According to HSE06+D3(BJ), 2H-TaS2 (-1.5% uniaxial strain along [11-20]) has a theoretical band gap of 0.00 eV. According to WC, cubic NbPt3 (space group Pm-3m) has a cell volume per atom of 15.5 Å3/atom. When NbPt3 (P21/m) is measured, the volume is 15.35 Å³/atom (diffraction). At the r²SCAN level, tetragonal Sr2ScO3Cl (space group P4/nmm) (-1.5% uniaxial strain along [110]) shows a lowest Γ-point phonon frequency excluding acoustic modes (imaginary reported as negative) of 54.04 cm⁻¹, a ⟨ε∞⟩ of 3.575 and a static refractive index n(0) averaged over directions of 1.891. According to WC, hexagonal Ca3NP (space group P6_3/mmc) (remark: doubtful: it includes the strain energy of another functional's geometry) has a heat of formation of -1.03 eV per atom. According to r²SCAN, Ga3AlBSb5 (space group R3m) has a heat of formation of -0.02 eV per atom. According to r²SCAN, orthorhombic ScYN2 (space group Pmmm) has a volumetric mass density of 5.134 g/cm³, a mean nearest-neighbor separation of 2.315 Å, a lattice constant a of 3.318 Å, a lattice parameter b of 4.733 Å, a unit cell dimension c of 10.00 Å and an average distance from the Y site to its 6 nearest neighbors of 2.397 Å. At the PET-OMAD-S (machine-learned potential) level, tetragonal Ga2Al2B3P7 (space group I-4m2) shows a stiffness matrix element C44 of 77.53 GPa, a Poisson's ratio νH in the Hill approximation of 0.256, an empirically estimated Vickers hardness of 9.623 GPa, an isotropic aggregate VP of 7.727 km/s, an isotropic aggregate VS of 4.428 km/s and a ΘD (elastic) of 579.4 K. At the DD-r2SCANH level, B3 MgTe shows a theoretical band gap of 3.93 eV. In experiments on it, the band gap is 3.5 eV (quoted in the Experimental column of Table 1). At the HSE06 level, tetragonal RbSrH2F (space group P4/mmm) (on the lattice of RbCaH2F) (remark: without LO-TO splitting) shows a highest phonon wavenumber at q = 0 (without LO–TO splitting) of 1388 cm⁻¹. At the r²SCAN level, tetragonal MgTiZn (space group P4/nmm) shows a volumetric mass density of 4.353 g/cm³, a mean nearest-neighbor separation of 2.748 Å, a lattice constant a of 3.181 Å, a unit cell dimension c of 10.37 Å and an average distance from the Ti site to its 13 nearest neighbors of 2.919 Å. According to HISS+SOC, hexagonal Ba2NI (space group P6_3/mmc) (at 0.5 GPa) has a theoretical band gap of 2.33 eV. According to HISS+SOC, pyrite-type PtP2 (space group Pa-3) has a theoretical lowest direct band-gap energy E_dir of 2.629 eV. According to PET-MAD-S 1.6 (machine-learned potential), T′-La2CuO4 (space group I4/mmm) (+3% biaxial strain in the (110) plane) (remark: without LO-TO splitting) has a highest phonon wavenumber at q = 0 (without LO–TO splitting) of 465 cm⁻¹. In experiments on unstrained La2CuO4 (Cmce), the highest zone-centre phonon is 684 cm⁻¹ (10 K, infrared reflectance with Kramers-Kronig analysis). According to LDA, cubic TaFeIrAl (space group F-43m) has a heat of formation of -0.60 eV per atom. According to rMS-RPBEl, Cu3TaSe2Te2 (space group Cmm2) has a theoretical lowest direct band-gap energy E_dir of 1.734 eV. According to LDA, tetragonal TiGeO4 (space group I-4m2) has a theoretical band gap of 2.38 eV. According to PBEsol, tetragonal Li7O2I3 (space group I4/mmm) has a static k value of 11.2. According to MEAM (force field), Ti3Pd5 (space group P4/mmm) (-1.5% biaxial strain in the (001) plane) has a cell volume per atom of 15.1 Å3/atom. At the PET-MAD-S 1.6 (machine-learned potential) level, hexagonal Ca2AuCuP2 (space group P-6m2) (remark: without LO-TO splitting) shows a highest phonon wavenumber at q = 0 (without LO–TO splitting) of 286 cm⁻¹. At the HSE06 level, monoclinic ordered Hg0.75Zn0.25Se0.25Te0.75 (space group Cm) shows a theoretical band gap of 0.21 eV. At the HSE06 level, cubic MgHfIrGa (space group F-43m) (remark: without LO-TO splitting) shows a highest phonon wavenumber at q = 0 (without LO–TO splitting) of 311 cm⁻¹. At the PET-OMAD-S (machine-learned potential) level, tetragonal LuPt3B (space group P4mm) shows a VRH shear modulus G of 50.89 GPa, a Young's modulus (Voigt–Reuss–Hill average) of 140.2 GPa, a stiffness matrix element C11 of 244.4 GPa, a stiffness matrix element C12 of 174.6 GPa, a stiffness matrix element C13 of 154.6 GPa and a stiffness matrix element C33 of 251.1 GPa. At the r²SCAN level, rhombohedral NaLi2MoF6 (space group R-3) (+3% uniaxial strain along [0001]) shows a cell volume per atom of 12.0 Å3/atom. At the r2SCAN+D3(BJ)-ATM level, orthorhombic In4NAs3 (space group Pmm2) shows a cell volume per atom of 24.4 Å3/atom.